r2SCAN meta-GGA gives PdNi₃ (space group Pm-3m, #221) (keeping the Ni₃Fe lattice) a calculated band gap of 0.00 eV. HSE06 hybrid DFT gives GaK₃P₂O₈ (space group C2/m, #12) a calculated band gap of 6.31 eV. GGA-PBEsol predicts that ordered Hg₀.₅Zn₀.₅Se₀.₇₅Te₀.₂₅ (space group Cm, #8) ((001) biaxial strain, ε_∥ = +2.4%, ε_⊥ = 0) has a calculated band gap of 0.00 eV. r²SCAN+rVV10 predicts that HfTiMnPd (space group P4mm) has a calculated band gap of 0.00 eV. r2SCAN meta-GGA predicts that ordered InP₀.₂₅Sb₀.₇₅ (space group Amm2, #38) (keeping the Ga₄PSb₃ lattice) (remark: doubtful: the cells may differ in a second way, such as a distortion that only some of them made, so their differences needn't come from the stated change) has a calculated band gap of 0.40 eV. r²SCANh+SOC predicts that MgLaCuP2 (space group P3m1) (-1.6% biaxial strain in the (11-20) plane) has a calculated band gap of 1.18 eV. GGA-PBEsol gives SnNiNa₂Te₄ (space group I-4, #82) a calculated band gap of 0.00 eV. MS2 gives AlNaTe₂ (space group I-42d, #122) (keeping the AgAlTe₂ lattice) a calculated band gap of 3.05 eV. HLE17 gives Cd₃PbTeSSe₂ (space group Cm, #8) (keeping the PbZn₃TeSSe₂ lattice) (remark: doubtful: a control may not isolate what it is meant to, or may not be quite as described) a calculated band gap of 2.00 eV. TASK predicts that ordered Mg₀.₄Zn₀.₆Te (space group I4/mmm, #139) has a calculated band gap of 0.00 eV. HSE06 hybrid DFT gives LaIrSb (space group P63/mmc) a calculated band gap of 0.00 eV. WC gives RuSi (space group Cmcm) (on the lattice of PtSi) a calculated band gap of 0.00 eV. Measurements on unstrained RuSi (P213) find a band gap of 0.26 eV (electrical transport). HSE06 hybrid DFT gives IrCuPt4 (space group I422) (on the lattice of IrCuAl4) a calculated band gap of 0.00 eV. HISS predicts that Nb₄CN₃ (space group P-3m1, #164) has a calculated band gap of 0.00 eV. r²SCAN+D3(BJ) predicts that ZnN₆ (space group P2₁/c, #14) (-0.75% uniaxial deformation along [010]) has a calculated band gap of 3.88 eV. HSE06 hybrid DFT predicts that CrBa₂SbO₆ (space group Fm-3m, #225) has a calculated band gap of 2.72 eV.